Calculated properties

DFT-PBE gives VW (P4/mmm) (3 + 3 superlattice) a V/N of 14.8 Å^3/atom.
MACE-MPA-0 (machine-learned potential) gives ordered Zn0.5Cd0.5Te (P3m1, #156) (4/4 superlattice) a V/N of 33.2 Å^3/atom.
PET-OMAD-S (machine-learned potential) predicts that HfZrTi2Nb2N6 (P3m1) (1 + 1 superlattice) has a V/N of 10.5 Å^3/atom.
PBE+D3(BJ) predicts that VMoSSeTe2 (P3m1, #156) (1/1 superlattice) has a V/N of 20.8 Å^3/atom.
DFT-PBEsol predicts that Hf2MoWN4 (P-6m2) (1 + 1 superlattice) has a V/N of 10.6 Å^3/atom.
EAM (force field) predicts that CoPtNi2Cu2 (P3m1, #156) (2/2 superlattice) has a V/N of 11.8 Å^3/atom.
DFT-PBE predicts that ordered CoNiSi0.5Ge1.5 (Pm, #6) (1/1 superlattice) has a V/N of 13.1 Å^3/atom.
MACE-MPA-0 (machine-learned potential) gives ordered Na0.5Li0.5SbSe2 (P21/m, #11) (2/2 superlattice) a V/N of 25.7 Å^3/atom.
SevenNet-l3i5 (machine-learned potential) predicts that cubic LaAlO3 has a V/N of 11.1 Å^3/atom. Measurements on it find a volume of 11.08 Å³/atom (diffraction).
SevenNet-l3i5 (machine-learned potential) gives CrFeTe2 (Pmmn, #59) (2/2 superlattice) a V/N of 21.3 Å^3/atom.
DFT-PBEsol gives DyLuIr6B4 (P6/mmm) (1 + 1 superlattice) (remark: doubtful: differences from other cells or methods may come from unequal k-meshes, smearings or other settings) a V/N of 13.1 Å^3/atom.
revPBE predicts that ordered Al0.5Ga0.5P (P-4m2, #115) (2/2 superlattice) has a V/N of 21.5 Å^3/atom.